DFT results

[PET-OMat-S (machine-learned potential)] Ga1 In2 P3 (space group P3m1, no. 156), uniaxial strain ∥ [0001]: +1.5%: average volume per atom = 24.8 Å^3/atom
[PBE] C3 Pb1 Si2 (space group P3m1, no. 156): average volume per atom = 13.0 Å^3/atom
[PBE+D3(BJ)] MgSnO2 (space group I4mm): average volume per atom = 17.0 Å^3/atom
[PET-MAD-S 1.6 (machine-learned potential)] S1 Si1 Zr1 (space group P4/nmm, no. 129), uniaxial strain ∥ [100]: +0.8%: average volume per atom = 17.1 Å^3/atom [measured: unstrained S1 Si1 Zr1 (P4/nmm): volume 16.95 Å³/atom (diffraction)]
[PBE] Li3 Zn1 (space group Fm-3m, no. 225): average volume per atom = 16.5 Å^3/atom
[PET-OMat-S (machine-learned potential)] N3 Nb1 Ta2 (space group Imm2, no. 44), uniaxial strain ∥ [001]: +1.2%: average volume per atom = 11.1 Å^3/atom
[PBEsol] TaVO5 (space group Cmmm): average volume per atom = 17.1 Å^3/atom [measured: TaVO5 (Pnma): volume 16.19 Å³/atom (diffraction)]
[PBEsol] HgTe (space group P63/mmc): average volume per atom = 27.6 Å^3/atom [measured: HgTe (F-43m): volume 34.01 Å³/atom (diffraction)]